Simulation summary

1. Al$_{19}$Mn$_7$ in P$\bar{3}$m1, trigonal: DFT-r2SCAN cell volume per atom 14.8 A^3/atom
2. Ac$_3$AgAs$_4$Mg in R3m, rhombohedral: r2SCAN+rVV10 cell volume per atom 28.6 A^3/atom
3. Pd3Se4 in Fd-3m: DFT-r2SCAN cell volume per atom 20.9 A^3/atom
4. LaY2GaO6 in P21: DFT-r2SCAN cell volume per atom 14.4 A^3/atom
5. LiGa(CO$_3$)$_2$·10H$_2$O in P$\bar{1}$, triclinic: r2SCAN+rVV10 cell volume per atom 7.3 A^3/atom
6. Sc2BiTe in P63/mmc: DFT-r2SCAN cell volume per atom 26.5 A^3/atom
7. AgBi$_2$NiZn in Cm, monoclinic: r2SCAN+rVV10 cell volume per atom 20.8 A^3/atom
8. AgBiMg in Pnma, orthorhombic: r2SCAN+rVV10 cell volume per atom 23.6 A^3/atom
9. AuMoN in P$\bar{3}$, trigonal: DFT-r2SCAN cell volume per atom 12.9 A^3/atom
10. Cs2Cm2O5 in P2/m: DFT-r2SCAN cell volume per atom 19.0 A^3/atom
11. AlMn$_2$N$_6$YZr$_2$ in Cm, monoclinic: DFT-r2SCAN cell volume per atom 12.7 A^3/atom
12. LaSbSiZn in Cmm2, orthorhombic: r2SCAN+rVV10 cell volume per atom 23.7 A^3/atom
13. BaF$_7$LaMn in Pc, monoclinic: r2SCAN+U cell volume per atom 14.6 A^3/atom
14. GeNi$_3$S$_5$ in R$\bar{3}$m, rhombohedral: r2SCAN+rVV10 cell volume per atom 16.2 A^3/atom
15. CaSe in P6$_3$/mmc, hexagonal: DFT-r2SCAN cell volume per atom 26.5 A^3/atom
16. Ba$_2$CrS$_4$ in Pnma, orthorhombic: DFT-HSE06 cell volume per atom 26.8 A^3/atom
17. Co$_4$FeIr in P$\bar{6}$m2, hexagonal: DFT-r2SCAN cell volume per atom 11.8 A^3/atom
18. C$_4$Co in Pmmm, orthorhombic: r2SCAN+rVV10 cell volume per atom 7.9 A^3/atom
19. Bi$_2$Se$_3$ in P2$_1$/m, monoclinic: r2SCAN+rVV10 cell volume per atom 30.6 A^3/atom; vs expt.: Bi2Se3 (R-3m): volume = 28.38 Å³/atom (diffraction)
20. CrCoP in P-62m: DFT-r2SCAN cell volume per atom 11.5 A^3/atom
21. BFeSe$_3$ in C2/m, monoclinic: r2SCAN+rVV10 cell volume per atom 18.2 A^3/atom
22. CuNiV$_2$ in P2/m, monoclinic: DFT-r2SCAN cell volume per atom 12.1 A^3/atom
23. InS$_5$TbZr in Pnma, orthorhombic, spin polarisation off: r2SCAN+rVV10 cell volume per atom 19.8 A^3/atom
24. Al$_2$BaO$_6$Zr in C2/c, monoclinic: DFT-r2SCAN cell volume per atom 13.5 A^3/atom
25. AlPtY in P$\bar{6}$m2, hexagonal: DFT-r2SCAN cell volume per atom 20.6 A^3/atom
26. O$_7$V$_4$ in P$\bar{1}$, triclinic: r2SCAN+U cell volume per atom 10.2 A^3/atom; vs expt.: volume = 10.04 Å³/atom (diffraction)
27. In$_3$O$_4$ in R$\bar{3}$m, rhombohedral: DFT-r2SCAN cell volume per atom 14.4 A^3/atom
28. NbO$_4$Os in C2/m, monoclinic: DFT-r2SCAN cell volume per atom 11.2 A^3/atom
29. N$_5$Nb$_2$SrTi in C2/m, monoclinic: DFT-r2SCAN cell volume per atom 13.2 A^3/atom
30. Co2Al2Si in P-4c2: DFT-r2SCAN cell volume per atom 12.3 A^3/atom
31. MgReO3 in P-1, no spin: r2SCAN+U cell volume per atom 10.5 A^3/atom
32. FeO$_2$ in P4$_2$/mnm, tetragonal: revTPSS cell volume per atom 8.8 A^3/atom; vs expt.: FeO2 (P1): volume = 14.21 Å³/atom (diffraction)